Simulation summary

Q: What does HSE06 give for orthorhombic VMoPt14 intermetallic (Imm2)?
A: The D(E) averaged from about 0.4 eV below to about 0.4 eV above E_F is 0.918 states/eV per atom.

Task: estimate the HSE06 result for tetragonal Sc5Cu4Al intermetallic (P4/mmm) (ε_[100] = +1.5%, uniaxial).
Answer: volume 18 Å³ per atom

Task: estimate the PBEsol result for cubic molybdenum cobalt germanide Mo2CoGe (F-43m) (at the lattice parameters of Fe2CoGe).
Answer: average nearest-neighbour interatomic distance 2.447 Å and average nearest-neighbor distance at the 8-coordinate Mo site 2.447 Å

Q: What does HSE06+D3(BJ) give for monoclinic SnPt2SSe5 (Cm) (remark: doubtful: it includes the strain energy of another functional's geometry)?
A: The ΔH_f is -0.5 eV per atom.

Q: What does r2SCAN give for tetragonal TiZnMg2 intermetallic (P4/mmm)?
A: The calculated energy gap is 0.0 eV.

Task: estimate the r2SCAN result for tetragonal lead mercury sulfide PbHg4S5 (I4/mmm) (at the lattice parameters of PbCd4S5).
Answer: calculated energy gap 0.0 eV

Task: estimate the PBEsol result for Rh5Fe (P4/mmm) (at 10 GPa) (remark: not the ground state; doubtful).
Answer: magnetocrystalline anisotropy energy (MAE, easy axis positive) -0.025 meV per atom and magneto-crystalline anisotropy energy (MAE) per volume (positive values favour an easy axis) -0.316 MJ/m³

Task: estimate the PBEsol result for hexagonal scandium hafnium nitride ScHfN (P-6m2) (at 2.5 GPa).
Answer: volume 15 Å³ per atom

Task: estimate the r2SCAN result for SrMn7O12 (Im-3) (-1% biaxial strain in the (001) plane).
Answer: volume 10 Å³ per atom

Task: estimate the HSE06 result for Pb2ZnO2Cl2 (C2/m).
Answer: calculated minimum direct band gap 3.666 eV

Q: What does MVS give for trigonal GaAl2P2As (P3m1)?
A: The effective mass of electrons is 0.36 m₀.

Task: estimate the r2SCAN+rVV10 result for hexagonal niobium molybdenum telluride NbMo2Te6 (P-6m2).
Answer: D(E) averaged from about 0.2 eV below to about 0.2 eV above E_F 0.351 states/eV per atom

Task: estimate the r2SCAN result for orthorhombic Pt2CoPdNi4Si4 (Amm2) ((001) in-plane biaxial strain of -0.5%).
Answer: maximum distance from Pt to its first-shell neighbors 2.971 Å and lattice strain Δd/d_0 of the (001) planes 0.453 %

Q: What does PBEsol give for orthorhombic strontium indium oxide Sr7In3O2 (Cmmm)?
A: The volume is 28 Å³ per atom.

Task: estimate the PBEsol result for L12 FePt3 (Pm-3m) (remark: not the ground state).
Answer: D(E) averaged from about 0.2 eV below to about 0.2 eV above E_F 1.201 states/eV per atom, average band velocity magnitude at E_F 3.058 10⁵ m/s, spin polarisation near the Fermi level -42.82 %, largest atomic spin magnetic moment 3.197 μ_B, magnetocrystalline anisotropy energy (MAE, easy axis positive) 0.000 meV per atom and magneto-crystalline anisotropy energy (MAE) per volume (positive values favour an easy axis) 0.000 MJ/m³
In the lab, it shows an ordered moment of 3.3 μB (Cu3Au type, for Fe, 0 K, saturation moment). In the lab, FePt3 (chemically disordered, Fm-3m) shows a magnetic anisotropy constant of 0.006 MJ/m³ (film, uniaxial Ku, disordered by ion irradiation).

Task: estimate the BEEF-vdW result for orthorhombic Pt5Ga3 intermetallic (Pbam).
Answer: ΔH_f -0.5 eV per atom

Task: estimate the rVV10 result for monoclinic TaNb2Se6H3 (Cc).
Answer: G_H 30.68 GPa, isotropic Young's modulus in the Voigt–Reuss–Hill (VRH) scheme 77.09 GPa, highest Γ-point phonon frequency of the simulation cell 1216 cm^-1, relative energy vs. the Cm ordering with 67% heteroatomic pairs 0.000 meV per atom and Poisson's ratio (Hill) 0.257

Q: What does PBEsol give for TiGe2 (I4/mmm)?
A: The volume is 16 Å³ per atom.
As measured, TiGe2 (Fddd) has a volume of 15.97 Å³/atom (diffraction).

Task: estimate the MS2 result for tetragonal RuRh8 intermetallic (I4/mmm) ((001) in-plane biaxial strain of +2%).
Answer: D(E) averaged from about 0.2 eV below to about 0.2 eV above E_F 1.058 states/eV per atom

Task: estimate the TM result for tetragonal magnesium nickel boride MgNi2B2 (I4/mmm).
Answer: volume 10 Å³ per atom

Q: What does PBEsol give for trigonal Fe3Co2 intermetallic (P-3m1) ((0001) in-plane biaxial strain of -4.5%) (remark: doubtful)?
A: The strain-induced change in total energy is 54.36 meV per atom.

Task: estimate the SevenNet-0 (machine-learned potential) result for monoclinic Ba2Mg2PBiO (Cm).
Answer: G_H 12.72 GPa, isotropic Young's modulus in the Voigt–Reuss–Hill (VRH) scheme 33.03 GPa, Poisson's ratio (Hill) 0.299, longitudinal wave speed c_L in a polycrystal 3.016 km/s, transverse wave speed c_T in a polycrystalline solid 1.616 km/s and elastic-constant Debye temperature T_D 176.5 K

Q: What does r2SCAN give for trigonal AlSiO3 (P-31m) (remark: doubtful)?
A: The effective mass of electrons is 2.42 m₀.

Q: What does HSE06 give for trigonal GeSn4S7Se3 (P3m1) (at the lattice parameters of ZrSn4S7Se3)?
A: The calculated minimum direct band gap is 1.332 eV.

Q: What does PET-MAD-S 1.6 (machine-learned potential) give for hexagonal PtAu5 intermetallic (P-62m) (ε_[1-100] = -2%, uniaxial)?
A: The volume is 17 Å³ per atom.

Q: What does MACE-MPA-0 (machine-learned potential) give for rhombohedral cesium iridium fluoride CsIrF6 (R-3m) (+1.5% [0001] uniaxial strain, lateral dimensions fixed)?
A: The strain-induced change in total energy is 0.399 meV per atom and the uniaxial stress (tension positive) is 0.397 GPa.

Task: estimate the MACE-MPA-0+D3(BJ) (machine-learned potential) result for triclinic C4H12Br6O4Ta2 (P-1) (remark: doubtful: it relaxed to a cell whose proportions differ from the given one's by over 8%).
Answer: volume 15 Å³ per atom
In experiments on it, the volume is 14.38 Å³/atom (100 K, diffraction).

Task: estimate the HSE06 result for CaFeIrGe2 (I-4m2).
Answer: calculated energy gap 0.0 eV

Task: estimate the r2SCAN result for NiPtSi2 (Pmn21).
Answer: calculated energy gap 0.0 eV

Task: estimate the HSE06 result for cubic LiHfPtGa intermetallic (F-43m).
Answer: calculated energy gap 1.8 eV

Q: What does r2SCAN give for Sc5In2N7 (C2/m) (C2/m order with 33% unlike pairs)?
A: The volume is 12 Å³ per atom.

Task: estimate the r2SCAN result for tetragonal barium lanthanum oxide Ba2La2O5 (P4/mmm).
Answer: effective mass of electrons 0.45 m₀